First-principles data

| compound | space group | case | method | remark | highest-frequency Γ mode without LO–TO splitting [cm^-1] | expt. |
|---|---|---|---|---|---|---|
| B2PAs | P-4m2 | +0.75% biaxial strain in the (100) plane | HSE06 | without LO-TO splitting | 779 | - |
| scheelite-type zirconium germanate | - | - | PBEsol | without LO-TO splitting | 764 | highest zone-centre phonon = 802 cm⁻¹ (powder, Raman spectroscopy) |
| InGa2N2As | P3m1 | - | r2SCAN | without LO-TO splitting | 639 | - |
| orthorhombic dicalcium cuprate (Ca2CuO3) | Immm, no. 71 | (100) in-plane biaxial strain of +2% | r2SCAN | without LO-TO splitting | 589 | unstrained Ca2CuO3 (Immm): highest zone-centre phonon = 670 cm⁻¹ (powder, FTIR transmission) |
| hexagonal zinc telluride | P63mc, no. 186 | (11-20) in-plane biaxial strain of +3%, no out-of-plane cell relaxation | HSE06 | without LO-TO splitting | 162 | unstrained ZnTe (F-43m): highest zone-centre phonon = 176.8 cm⁻¹ (inelastic neutron scattering at room temperature) |
| rhombohedral MgPb3Se2Te2 | R3m, no. 160 | (10-10) in-plane biaxial strain of -1% | PBEsol | without LO-TO splitting | 212 | - |
| monoclinic AuBS2 | P21, no. 4 | - | PET-OMAD-S (machine-learned potential) | without LO-TO splitting | 782 | - |
| Zn2Ge2P2SbAs | P1 | +0.8% biaxial strain in the (001) plane | HSE06 | without LO-TO splitting | 373 | - |
| tetragonal NNbO2Sr | I4cm, no. 108 | -0.5% [110] uniaxial strain | HSE06 | without LO-TO splitting | 959 | - |
| orthorhombic BiCa2Sb2 | Immm, no. 71 | (100) in-plane biaxial strain of -1.2% | r2SCAN | without LO-TO splitting | 189 | - |
| trigonal AuIn2Pd | P-3m1, no. 164 | (0001) in-plane biaxial strain of -3% | r2SCAN | without LO-TO splitting | 166 | - |
| tetragonal CdGeSe2 | P4/mmm, no. 123 | - | rVV10 | without LO-TO splitting | 142 | - |
| tetragonal Al4Co5Ge | P4/mmm, no. 123 | - | r2SCAN | without LO-TO splitting | 383 | - |
| orthorhombic Ge2MoSi2Ti | Amm2, no. 38 | +1% [001] uniaxial strain | r2SCAN | without LO-TO splitting | 336 | - |
| nine-layer rhombohedral barium ruthenate | - | -3.6% [11-20] uniaxial strain | r2SCAN | without LO-TO splitting | 672 | unstrained BaRuO3 (9-layer polytype, R-3m): highest zone-centre phonon = 625 cm⁻¹ (single crystal, 300 K, Raman scattering) |
| tetragonal AlCaMgZn2 | I-4m2, no. 119 | - | SG4 | without LO-TO splitting | 278 | - |
| cubic Co2W | Fd-3m, no. 227 | - | PBEsol | without LO-TO splitting | 431 | - |
| rocksalt hafnium carbide | Fm-3m, no. 225 | +0.5% [110] uniaxial strain | r2SCAN | without LO-TO splitting | 424 | - |
| Sn2Ge3C | P3m1 | -1.2% biaxial strain in the (10-10) plane | MACE-MPA-0 (machine-learned potential) | without LO-TO splitting | 473 | - |
| TlHF2 | R-3m | -0.5% uniaxial strain along [0001] | r2SCAN | without LO-TO splitting | 1210 | - |
| Pt10SiGe | P-1 | - | MACE-MPA-0 (machine-learned potential) | without LO-TO splitting | 361 | - |
| hexagonal CHf2Si | P63/mmc, no. 194 | - | HSE06 | without LO-TO splitting | 599 | - |
| orthorhombic Cu3O4Sr | Cmmm, no. 65 | -1.5% [010] uniaxial strain | r2SCAN | without LO-TO splitting | 618 | - |
| hexagonal AlAuHf | P-6m2, no. 187 | - | HSE06 | without LO-TO splitting | 336 | - |